Within r2SCAN, Li2TcCl6 (space group P-31m) is found to have an atomic volume of 20.5 Å³ per atom.
ScMgCrH₆ (space group F-43m) was studied in r2SCAN, where its atomic volume equals 7.8 Å³ per atom.
Within r2SCAN+U+rVV10, MoSeF7 (space group P-1) is found to have an atomic volume of 15.3 Å³ per atom.
Zr₃Cu₅ (space group Cmce) was studied in r2SCAN, where its atomic volume equals 16.0 Å³ per atom.
Within r2SCAN+rVV10, Co₂Sb₂Se₅ (space group Pmn2₁) is found to have an atomic volume of 21.1 Å³ per atom.
Na₃CrF₅ (space group Cm) was studied in r2SCAN+U, where its atomic volume equals 13.2 Å³ per atom.
Within r2SCAN, YSbO₃ (space group Pnma) is found to have an atomic volume of 14.8 Å³ per atom.
Within r2SCAN+rVV10, RhVS₃ (space group R3m) is found to have an atomic volume of 17.1 Å³ per atom.
Cu₅GaO₄ (space group R-3m) was studied in r2SCAN, where its atomic volume equals 11.7 Å³ per atom.
Within r2SCAN, LiCaFeN₂ (space group P3m1) is found to have an atomic volume of 11.4 Å³ per atom.
In the lab, TiO2 (Pbca) shows a volume of 10.72 Å³/atom (diffraction). TiO₂-OI (space group Pbca) was studied in r2SCAN, where its atomic volume equals 9.6 Å³ per atom.
Within r2SCAN+rVV10, Cu₂Hg₂SiSe₅ (space group C2) is found to have an atomic volume of 23.5 Å³ per atom.
SrCu₄O₃ (space group Pmmm) was studied in r2SCAN, where its atomic volume equals 12.7 Å³ per atom.
Experimentally, BaTi(BO3)2 (R-3) has a volume of 11.92 Å³/atom (diffraction). BaTi(BO₃)₂ (space group P-31c) was studied in r2SCAN+rVV10, where its atomic volume equals 11.9 Å³ per atom.
Within r2SCANh, Cs₉In₅Si₇O₂₆ (space group P1) is found to have an atomic volume of 17.4 Å³ per atom.
When MoO3 (Pnma) is measured, the volume is 12.68 Å³/atom (293 K, diffraction). MoO₃ (space group P2/c) (without spin polarization) was studied in r2SCAN+rVV10, where its atomic volume equals 12.9 Å³ per atom.
Mn2Fe3Ge (space group P4332) was studied in r2SCAN, where its atomic volume equals 13.6 Å³ per atom.
BaNiTiO₄ (space group P1) was studied in r2SCAN+U, where its atomic volume equals 12.1 Å³ per atom.
Sc₃InN₄ (space group P-3m1) was studied in r2SCAN, where its atomic volume equals 11.7 Å³ per atom.
Within HSEsol, Cs4Sb2IBr2Cl9 (space group P4/mmm) is found to have an atomic volume of 33.5 Å³ per atom.
Experimentally, LiMnO2 (Pmmn) has a volume of 9.24 Å³/atom (diffraction). Within HSE06, LiMnO₂ (space group I-42d) is found to have an atomic volume of 10.1 Å³ per atom.
LaCo₂AlO₅ (space group C2/c) was studied in r2SCAN+U, where its atomic volume equals 10.7 Å³ per atom.
Au₂Ti₂O₅ (space group C2/m) (without spin polarization) was studied in r2SCAN+U, where its atomic volume equals 13.0 Å³ per atom.
CoZn (space group R-3m) was studied in r2SCAN, where its atomic volume equals 12.1 Å³ per atom.